{"compound": "amorphous oxide with a metal composition of In:Ga:Zn = 1:4:1", "system": "In atom (bonded to 4 O and 1 H; to 5 O without the defect; 1.90 Å from the defect) at an O vacancy holding one H (charge +1; as H on metal; the missing O was bonded to 1 In and 2 Ga; nearest metals Zn at 2.0 Å, In at 2.3 Å, Ga at 2.7 Å, Ga at 3.1 Å and Ga at 3.4 Å)", "method": "LAK on r2SCAN geometries", "remark": "such values missed their lab check, which had only other elements; a learned potential made the glass; includes a lasting rearrangement of the glass", "quadrupole coupling C_Q of ¹¹⁵In [MHz]": -95}
{"compound": "β-Ga2O3", "space_group": "C2/m", "system": "Mn on Ga's site, on the Ga site with 6 O neighbours at a mean 2.00 Å, net spin 3 μB at charge +1 and 4 μB at charge 0", "method": "HSE06 + one-dimensional multiphonon theory", "remark": "from an extrapolated curve; other routes probably dominate; depends on where the coupling is taken; such values missed their lab check badly, and real capture can be far faster", "direct multiphonon capture cross-section at 300 K (electron capture at charge +1) [cm²]": 1.2e-15, "direct multiphonon capture cross-section at 150 K (electron capture at charge +1) [cm²]": 1.6e-15, "direct multiphonon capture cross-section at 450 K (electron capture at charge +1) [cm²]": 1.3e-15, "direct multiphonon capture coefficient at 300 K (electron capture at charge +1) [cm³/s]": 2.8e-08, "activation energy of the capture cross-section near 300 K (electron capture at charge +1) [eV]": 0.00}
{"compound": "molybdenum monocarbide (MoC)", "space_group": "#187", "system": "vacancy-assisted cobalt migration, substituting for Mo, as a complex with a vacant Mo site", "method": "r2SCAN", "remark": "this method missed its lab check", "activation energy of diffusion at a fixed vacancy concentration [eV]": 2.47}
{"compound": "face-centered cubic elemental silver", "method": "PBEsol", "lattice constant a [Å]": 4.0536, "experiment": "a = 4.086 Å (fcc)"}
{"compound": "clean ruthenium (0001) surface", "system": "(ethylcyclopentadienyl)(pyrrolyl)ruthenium adsorbed on a full inhibitor layer of acetylacetone (enol) (bound by Hacac → C5H7O2* + ½ H2; 2.5 per nm²), surface cell area 1.57 nm²", "method": "transition-state theory on optB88-vdW//r2SCAN+rVV10", "remark": "not checked against measurements; with estimated vibrations", "Arrhenius activation energy of molecular desorption (250 °C) [eV]": 1.01, "log10 of the rate constant of molecular desorption in s⁻¹ (150 °C)": 6.0, "log10 of the rate constant of molecular desorption in s⁻¹ (250 °C)": 8.3, "log10 of the rate constant of molecular desorption in s⁻¹ (350 °C)": 9.8}
{"compound": "amorphous In-Ga oxide (In:Ga = 2:1)", "system": "In atom (bonded to 6 O at 2.00 to 2.46 Å), defect-free, quenched sample 2", "method": "HSE06 on r2SCAN geometries", "remark": "such values missed their lab check, which had only other elements; a learned potential made the glass", "quadrupole coupling C_Q of ¹¹⁵In [MHz]": -321}
{"compound": "amorphous ZrO2 on amorphous Al2O3", "system": "O atom (bonded to 3 Zr at 2.09 to 2.20 Å; 3.2 Å from the defect's centre; 2.5 Å into the amorphous ZrO2 from the interface) at an O vacancy (charge +2; 0.3 Å into the amorphous Al2O3 from the interface) in a stack", "method": "PBEsol ΔSCF on HSE06 geometries", "remark": "atoms' shifts narrowly missed their lab check; one small model of the interface; includes a wider rearrangement of the stack; atoms move off their sites; the defect has rebonded away from its first site; not converged with the cell's size", "core-level O 1s binding-energy shift (relative to the mean line inside the amorphous ZrO2 without the defect) [eV]": 0.60, "initial-state part of the O 1s shift (relative to the mean line inside the amorphous ZrO2 without the defect) [eV]": 0.60}
{"compound": "Mo(110) slab with a p(2×1) array of O adatoms in threefold-coordinated hollows (½ monolayer)", "system": "surface Mo atom (bonded to O and 10 Mo, and to O and C of the adsorbate; 1.2 Å below the adsorbate-free surface's top heavy atom; one of 2 alike) beside intact adsorbed RuCpEt(CO)2, adsorbate coverage of 0.89 per nm²", "method": "r2SCAN ΔSCF on r2SCAN+rVV10 geometries", "remark": "its lab check passed, but had no case like this", "core-level Mo 3d5/2 binding energy (from the Fermi level, calibrated to one measured line) [eV]": 228.18, "core-level Mo 3d5/2 binding-energy shift (relative to the substrate's own line) [eV]": 0.29, "initial-state part of the Mo 3d5/2 shift (relative to the substrate's own line) [eV]": 0.38, "final-state (screening) part of the Mo 3d5/2 shift (relative to the substrate's own line) [eV]": -0.09}
{"compound": "amorphous HfO2 with 6.7 OH per nm²", "system": "reaction O-[C5H13O2Si]* + Hf(OtBu)4 → O-Hf(OtBu)3* + [C5H13O2Si]OtBu* (Hf(OtBu)4 = tetrakis(tert-butoxo)hafnium) at a full inhibitor layer of trimethoxy(propyl)silane (bound by Si(nPr)(OMe)3 + H* → SiC5H13O2* + CH4O; 2.5 per nm²), 1.19 nm² cell", "method": "optB88-vdW//r2SCAN+rVV10", "remark": "not checked against measurements; one patch of a glass that a learned potential made; other bonds change too", "reaction energy (from the separated reactants to the adsorbed products) [eV]": 0.90}
{"compound": "N dangling bond (backed by three Ga) near the interface of Si3N4 on GaN(1-100)", "system": "1.0 Å into the GaN from interface 2, total charge 0, reaction: N• + H2 → N-H + H", "method": "LC-ωPBE", "remark": "one path at one site in one model; the start was held apart, and is no minimum; not checked against measurements", "energy of the initial state relative to the neutral dangling bond alone and H2 in the gas [eV]": 1.09}
{"compound": "gas-phase dissociative ionization e⁻ + c-C5HF7 → C5F7 (SMILES FC1=[C]C(F)(F)C(F)(F)C1(F)F) + H⁺ + 2 e⁻", "system": "parent molecule: 1,3,3,4,4,5,5-heptafluorocyclopentene", "method": "ωB97M-V//ωB97X-D3(BJ)", "thermochemical threshold energy at 0 K [eV]": 18.59}
{"compound": "N-incorporated SiO2 on the polar surfaces of 4H-SiC", "system": "Si atom (bonded to 1 H at 1.74 Å and 4 C at 1.90 to 2.00 Å; bonded to the added H; 3.1 Å into the 4H-SiC from the interface at the Si face (0001) of 4H-SiC) at interstitial H (charge -1; 2.5 Å into the 4H-SiC from the interface at the Si face (0001) of 4H-SiC) in a stack", "method": "HSE06 ΔSCF", "remark": "atoms' shifts narrowly missed their lab check; one small model of the interface; the frozen core made Si's shifts 12% too large in test molecules", "core-level Si 2p binding-energy shift (relative to the mean line inside the 4H-SiC without the defect) [eV]": -0.40}
{"compound": "TiO2 in the anatase structure with Ti-site substitution of 1 Ce per 8 f.u.", "system": "stress-free, space group Cm", "method": "PBEsol", "remark": "not checked against measurements; functionals give different space groups", "calculated band gap [eV]": 1.79}
{"compound": "surface reaction NH3(ads) + Br(ads) → NH2(ads) + HBr(ads) on Si-terminated C49 TiSi2(021) (a < c < b setting)", "method": "r2SCAN+rVV10//rev-vdW-DF2", "remark": "the same calculation in rev-vdW-DF2 missed its lab check", "activation barrier from the separately adsorbed reactants [eV]": 1.17}
{"compound": "N dangling bond (backed by three Ga) near the interface of Al2O3 on Al0.25Ga0.75N(0001)", "system": "1.0 Å into the Al0.25Ga0.75N from interface 2, the N face, (000-1), of Al0.25Ga0.75N against Al2O3, total charge 0, reaction: N-H + H′2 → N-H′ + HH′", "method": "r2SCAN", "remark": "one path at one site in one model; only H's modes are counted, with one too many at the saddle; not checked against measurements", "zero-point correction to the forward barrier (with hydrogen) [eV]": -0.077, "zero-point correction to the forward barrier (with deuterium) [eV]": -0.054, "zero-point correction to the reverse barrier (with hydrogen) [eV]": -0.077, "zero-point correction to the reverse barrier (with deuterium) [eV]": -0.054, "zero-point correction to the reaction energy (with hydrogen) [eV]": 0.000, "zero-point correction to the reaction energy (with deuterium) [eV]": 0.000}
{"compound": "4H-SiC (P63mc) with Al on 2.78% of the Si sites (1.3×10²¹ cm⁻³)", "system": "periodic array of neutral dopants, site beside 4 C (hexagonal), at the undoped r2SCAN lattice, site symmetry 3m, no spin-orbit coupling", "method": "HSE06 on r2SCAN geometries", "remark": "not checked against measurements; another form is close in energy, and other methods may prefer it", "Fermi level below the valence band edge (undoped host with as many holes in jellium) [eV]": 0.228}
{"compound": "α-quartz SiO2", "space_group": "P3221", "system": "interstitial Li, charge +1, atom: Si with 4 O at 1.59 to 1.64 Å and 1 Li at 2.55 Å, 2.6 Å from the defect", "method": "PBEsol ΔSCF on r2SCAN geometries", "remark": "such values missed their lab check; the frozen core may make Si's shifts 10 to 20% too large", "core-level Si 2p binding-energy shift (relative to the perfect crystal) [eV]": 1.19}
{"compound": "Σ13 (320)[001] symmetric tilt grain boundary in fluorite NiSi2", "method": "RPBE", "remark": "not checked against measurements; the cut leaves faces that lie above the crystal's plain ones", "work of separation [J/m²]": 1.41}
{"compound": "the Σ5 (310)[001] symmetric tilt grain boundary in diamond-cubic Si", "method": "r2SCAN", "radius of the largest interstitial hole, to the nearest nucleus [Å]": 2.53}
{"compound": "P42/nmc tetragonal Hf0.5Zr0.5O2, Er on 18.8% of cation sites, compensating O vacancies on 4.69% of O sites", "system": "zero pressure, one Hf13Zr13Er6O61 SQS", "method": "r2SCAN+rVV10", "remark": "this method missed its lab check; the polar phase is strongly distorted; a more distorted form of the stress-free polar phase is lower; the tetragonal cell is distorted, and is tetragonal only on average; nearer to cubic than to tetragonal", "energy relative to the polar Pca21 phase [meV per formula unit]": -71.3}
{"compound": "ferroelectric Pca2_1 HfO2(001) film sandwiched between Zr-terminated ZrN(111) electrodes under short-circuit conditions", "system": "8 cation planes thick, rock-salt ZrN strained to fit the film, abrupt single-domain model, polarization counted from cubic fluorite, at the interface that the polarization points toward", "method": "r2SCAN+rVV10", "remark": "not checked against measurements; the electrode is strained by up to 6.9%; the film reconstructed here", "distance from the film's outermost cations to the electrode's first plane [Å]": 2.69, "buckling of the electrode's first plane [Å]": 0.29, "Bader charge of the nearer half of the electrode [e/nm²]": 6.55, "mean Bader charge of the film's outermost O [e]": -1.40, "greatest height of the film's O beyond its outermost cations [Å]": 1.43}
{"compound": "gas-phase dissociative electron attachment e⁻ + TaF4(OSiMe3) → TaF4 + OSiMe3⁻", "method": "ωB97M-V//ωB97X-D3(BJ)", "remark": "not checked against measurements", "thermochemical threshold energy at 0 K [eV]": 2.54}
{"compound": "the aqueous cleavage of the Ge-Ge bond of GeH2(GeH3)-GeH3 (a cluster model of germanium) by HF2⁻ with NH4⁺", "system": "3 further explicit waters, etchant at 1 mol/L, its parts already together, direct path with no adduct", "method": "ωB97M-V/SMD//B3LYP-D4", "remark": "this method missed its lab check; no saddle was found, so a constrained structure stands in for it; in ωB97M-V/SMD it lies below a neighboring minimum, so is no barrier from that side", "Gibbs energy of the first transition state relative to the separated reactants (Ge-F forms, Ge-Ge breaks and H transfer, 25 °C) [kJ/mol]": 149.6, "Gibbs energy of the second transition state relative to the separated reactants (Ge-F forms, 25 °C) [kJ/mol]": 149.8}
{"compound": "the gas-phase oxidative addition WCp2 + HCl → WHCp2Cl", "method": "ωB97M-V//ωB97X-D3(BJ)", "remark": "this method missed its lab check on activation energies; strong spin-orbit coupling is left out", "activation enthalpy at 298 K (from separated reactants, singlet path) [kJ/mol]": 26.2}
{"compound": "an isolated pair of neutral Si and Pd atoms", "system": "lowest electronic state found, positive if the Pd end is positive", "method": "scalar-relativistic r2SCAN", "dipole moment (0.5 Å apart) [D]": 0.50, "dipole moment (0.6 Å apart) [D]": 3.64, "dipole moment (0.7 Å apart) [D]": 2.08, "dipole moment (0.8 Å apart) [D]": 2.21, "dipole moment (0.9 Å apart) [D]": 4.38, "dipole moment (1 Å apart) [D]": 3.28}
{"compound": "the reaction SiHCl2* → SiCl2* + H* on Ir(111)", "method": "RPBE//rev-vdW-DF2", "remark": "not checked against measurements", "reaction energy (each species adsorbed separately) [eV]": -0.89}
{"compound": "Ga-doped wurtzite Al0.75Sc0.25N with Ga on 8.33% of cation sites", "system": "film orientation (0001), +3% biaxial strain, Al32Sc12Ga4N48 simulation cell, one quasi-random structure", "method": "r2SCAN+rVV10", "mean Born effective charge of N (perpendicular to c) [e]": -2.71, "mean Born effective charge of N (along c) [e]": -2.95}
{"compound": "baddeleyite (zirconium dioxide)", "system": "substitutional nitrogen impurity at the oxygen site (N_O), charge 0, spin 1/2, on the O site with 3 Zr at a mean 2.09 Å, about C1 symmetry, nucleus: Zr with 6 O at 2.05 to 2.27 Å and 1 N at 2.12 Å, 2.12 Å from the atom with the most spin", "method": "HSE06", "remark": "this charge is never the stable one", "quadrupole coupling eQVzz/h of ⁹¹Zr [MHz]": 25.1, "field-gradient asymmetry η": 0.82, "net spin on the atom (in its Voronoi cell) [electrons]": -0.003, "net s spin on the atom (in its PAW sphere) [electrons]": -0.003, "net d spin on the atom (in its PAW sphere) [electrons]": -0.006, "net f spin on the atom (in its PAW sphere) [electrons]": 0.001}
{"compound": "aq. H2O2 oxidation of SiF3-SnH3 (Si-Sn bond, SiGeSn cluster model)", "system": "3 more waters included explicitly, 1 mol dm⁻³ etchant, oxidation proceeds stepwise", "method": "LC-ωPBE-D3(BJ)/SMD//B3LYP-D4", "remark": "this method missed its lab check; the change with temperature is unreliable", "log10 of the Eyring rate per bond in s⁻¹ (80 °C, 1 mol/L of etchant)": -0.1}
{"compound": "Hf-doped wurtzite GaN with Hf on 12.5% of cation sites and charge-compensating vacancies on 4.17% of cation sites", "system": "zero pressure, one Ga40Hf6N48 SQS", "method": "PBEsol", "remark": "the same calculation in r2SCAN+rVV10 missed its lab check", "optical permittivity perpendicular to c": 6.07, "optical permittivity along c": 6.28}
{"compound": "the gas-phase reaction ZrCp2Me2 → ZrCpMe2 + Cp", "method": "a collision-limit estimate on r2SCAN-D4//PBE0-D3(BJ)", "remark": "not checked against measurements", "log10 of an upper bound on the high-pressure rate constant in s⁻¹ (200 °C)": -22.6, "log10 of an upper bound on the high-pressure rate constant in s⁻¹ (300 °C)": -14.9, "log10 of an upper bound on the high-pressure rate constant in s⁻¹ (400 °C)": -9.5}
{"compound": "bare Au(111) substrate", "system": "ordered monolayer of the thiol C12H26S (R-SH → RS* + ½ H2, R = dodecyl), Γ = 4.58 molecules nm⁻², 1/cell", "method": "rev-vdW-DF2", "remark": "this kind of calculation missed its lab check; without the metal adatoms that real thiolates bind; such changes were mostly too negative; without the herringbone reconstruction", "change in work function on coating [eV]": -1.43}